rhombohedral B2BaGeO6 [R-3] by HISS -> theoretical smallest direct gap 7.347 eV
cubic B3InN4 [P-43m], under biaxial strain of +1% in the (111) plane by DFT-HSE06 -> theoretical smallest direct gap 4.564 eV
cubic MgTe4Zn3 [P-43m] by DFT-HSE06 -> theoretical smallest direct gap 2.320 eV; vs experimental value: MgTe4Zn3 (alloy, F-43m): band gap = 2.4 eV (UV-vis-NIR transmittance)
monoclinic AlBN2 [Cm], under biaxial strain of +0.5% in the (010) plane by DFT-HSE06 -> theoretical smallest direct gap 4.009 eV